Relaxed structures from a DFT study of As on Si's site in HfSiO4 (I41/amd)

They can include metastable forms and reference structures, such as a clean host or a free molecule. Learned potentials proposed many of the starting structures, and made any amorphous part.

A periodic cell (AsHf16O64Si15, charge -2, atomic moments summing to 0.6 μB), relaxed in r2SCAN with forces of up to 0.30 eV/Å left:
96
Lattice="6.5812 -6.5812 5.9708 6.5812 6.5812 5.9708 -6.5812 -6.5812 5.9708" pbc="T T T"
O 1.207 -1.684 2.609
O -1.237 -1.658 2.656
Si 0.001 -1.585 3.704
Hf 3.304 1.689 3.809
O 3.259 -2.829 4.12
O 3.267 -0.408 4.159
O -0.003 -2.827 4.788
O 0.039 -0.418 4.842
Hf -0.032 -4.904 5.224
Si 3.287 -1.633 5.222
O 4.411 -4.825 5.543
O -4.518 -4.975 5.609
O -2.108 -4.933 5.661
O 2.028 -4.924 5.658
O 4.532 1.647 5.662
O 2.099 1.585 5.774
O 2.085 -1.648 6.307
O 4.509 -1.646 6.289
Hf 6.538 4.922 6.64
Si -3.351 -4.937 6.746
Si 3.282 -4.922 6.702
Hf 6.582 -1.79 6.733
Hf 0.004 -1.627 6.686
O 6.105 -6.279 6.786
Si 3.342 1.627 6.774
O -0.012 -6.141 7.132
O 6.528 -3.778 7.058
O -0.011 -3.715 7.116
O 6.565 2.827 7.118
O 6.579 0.388 7.152
O 3.315 -6.16 7.755
O -3.252 -6.143 7.84
O -3.278 -3.699 7.794
O 3.311 -3.721 7.794
O 3.368 0.409 7.841
O 3.32 2.854 7.836
Hf -3.308 -8.21 8.21
Hf 3.298 -8.226 8.212
As 7.037 -5.393 8.211
Si 0.025 -4.924 8.214
Hf 3.309 -1.664 8.211
Si 6.569 1.62 8.206
O -1.227 -8.213 8.63
O 1.216 -8.212 8.614
O -1.21 -1.675 8.585
O 1.236 -1.722 8.579
O 5.365 -1.665 8.627
O 7.806 -1.67 8.666
O -1.182 -4.92 9.303
O 1.258 -4.935 9.268
O 5.36 1.657 9.303
O 7.787 1.658 9.288
O 5.423 -4.883 9.362
O 7.924 -4.461 9.634
Si 0.018 -1.696 9.645
Si 0.002 -8.222 9.697
Hf 3.435 -4.936 9.69
Si 6.567 -1.637 9.718
Hf 3.273 1.642 9.735
Hf 9.849 1.67 9.694
O 3.271 -9.441 10.128
O 3.295 -7.011 10.109
O 3.291 -2.863 10.131
O 9.966 -2.82 10.11
O 3.293 -0.44 10.113
O 9.87 -0.404 10.135
O 0.06 -0.454 10.646
O -0.004 -9.449 10.746
O 0.009 -7.016 10.775
O -0.002 -2.887 10.757
O 6.569 -0.382 10.762
O 6.47 -2.766 10.877
Hf -0.069 -11.544 11.215
Si 3.284 -8.22 11.195
Hf 0.039 -4.973 11.197
Hf 6.607 -4.867 11.177
Si 3.278 -1.642 11.198
Si 9.86 -1.633 11.195
O 2.08 -4.945 11.617
O 4.513 -4.933 11.645
O 2.074 -8.231 12.281
O 4.505 -8.207 12.262
O 11.047 -1.74 12.281
O 2.054 -1.621 12.262
O 4.474 -1.613 12.3
O 8.631 -1.643 12.256
Si 3.286 -4.938 12.695
Hf 6.556 -1.623 12.695
O 6.576 -6.164 13.127
O 6.576 -3.703 13.122
O 3.276 -6.153 13.777
O 3.277 -3.709 13.761
Hf 3.289 -8.234 14.178
Si 6.582 -4.937 14.181
O 5.349 -4.93 15.241
O 7.81 -4.93 15.235
